DFT results

Task: estimate the r2SCAN+U result for tetragonal NiLa2BaO5 in P-421m.
Answer: calculated bandgap energy 1.46 eV

Q: What does r2SCAN+rVV10 give for tolovkite (IrSbS) in P213?
A: The total magnetic moment per atom is 0.00 μB per atom.

Q: What does r2SCAN give for hexagonal TiScSi in P-62m?
A: The E_f is -0.67 eV per atom.

Task: estimate the r2SCAN result for a (110)-oriented surface of orthorhombic In2TiO5 (indium titanate) in Cmcm.
Answer: surface formation energy 0.85 J/m^2

Task: estimate the PBEsol result for tetragonal NbTaTi2C4 in I-4m2.
Answer: density ρ 8.29 g/cm3, decomposition energy ΔEd (compound minus competing phases) -1 meV/atom and DOS at EF 0.27 per eV per atom

Task: estimate the r2SCAN result for fergusonite gadolinium tantalate in C2/c.
Answer: formation energy of the most stable exchange antisite pair 2.78 eV

Task: estimate the r2SCAN result for orthorhombic NiHfSi(112) in Pnma (spin-paired calculation).
Answer: surface formation energy 2.31 J/m^2

Task: estimate the r2SCAN result for cubic GaIr(201) in P213.
Answer: surface formation energy 1.78 J/m^2

Q: What does r2SCAN+rVV10 give for monoclinic AgCsTeSe2 in C2/m?
A: The density ρ is 5.55 g/cm3, the decomposition energy ΔEd (compound minus competing phases) is 21 meV/atom and the cohesive energy is 2.93 eV per atom.

Task: estimate the r2SCAN result for Ta2Nb2WRe3 in Pn-3m.
Answer: shear modulus 132 GPa and Young modulus 342 GPa

Q: What does r2SCAN give for orthorhombic NbLaO3(110) in Pnma?
A: The surface formation energy is 1.01 J/m^2.

Q: What does band alignment in G0W0 (on r2SCAN's bands) give for the (110) surface of CsCl-type CsI in Pm-3m?
A: The ionisation energy of the most stable surface (G₀W₀) is 7.06 eV and the electron affinity χ of the lowest-energy surface from G_0W_0 is 0.73 eV.
In experiments on CsI (Pm-3m), the ionisation energy is 6.4 eV (photoemission threshold) and the electron affinity is 0.1 eV.

Q: What does r2SCAN give for rhombohedral AlScMg2O5 in R3m?
A: The mean atomic volume is 11.0 Å³ per atom.

Task: estimate the r2SCAN result for hexagonal Ni3Sc5 in P63/mcm.
Answer: mean atomic volume 17.9 Å³ per atom

Task: estimate the r2SCAN, without spin-orbit coupling, at 300 K result for triclinic Zn8Ge6IrNbO24 in P-1.
Answer: electron effective mass for density of states calculations 0.38 mₑ and valence-band DOS effective mass 7.19 mₑ

Task: estimate the r2SCAN result for hexagonal WZrGe4(10-13) in P6422.
Answer: surface formation energy 1.27 J/m^2

Task: estimate the r2SCANh result for MgTcSi62 in R3m (remark: the magnetic order is undecided).
Answer: total magnetic moment per atom 0.05 μB per atom

Q: What does HSE06+D3 give for monoclinic N8O15PdP8F48 in Pm?
A: The mean atomic volume is 12.6 Å³ per atom.

Task: estimate the r2SCAN+U result for monoclinic VP2O7 in P21/c (remark: the magnetic order is undecided).
Answer: largest atomic magnetic moment 0.80 μ_B, saturation magnetization 0.08 T and energy change from FM to the most stable non-FM ordering 0.0 meV per magnetic atom

Q: What does r2SCAN+rVV10 give for trigonal GeAs4Te7 in P-3m1?
A: The mean atomic volume is 27.8 Å³ per atom.

Task: estimate the r2SCAN result for Fe3Rh2Al in P4/mmm.
Answer: largest atomic magnetic moment 3.18 μ_B, saturation magnetization 1.46 T, abs(P(EF)) 46 % and energy change from FM to the most stable non-FM ordering 33 meV per magnetic atom

Q: What does r2SCAN give for monoclinic Ti8O15 in C2/m?
A: The mean atomic volume is 11.2 Å³ per atom.
When Ti8O15 (P-1) is measured, the volume is 10.52 Å³/atom (diffraction).

Task: estimate the r2SCAN result for cubic Tc2WGe in Fm-3m.
Answer: mean atomic volume 14.5 Å³ per atom

Task: estimate the r2SCAN+rVV10 result for monoclinic Y3CaSb4S12 in Pm.
Answer: total magnetic moment per atom 0.00 μB per atom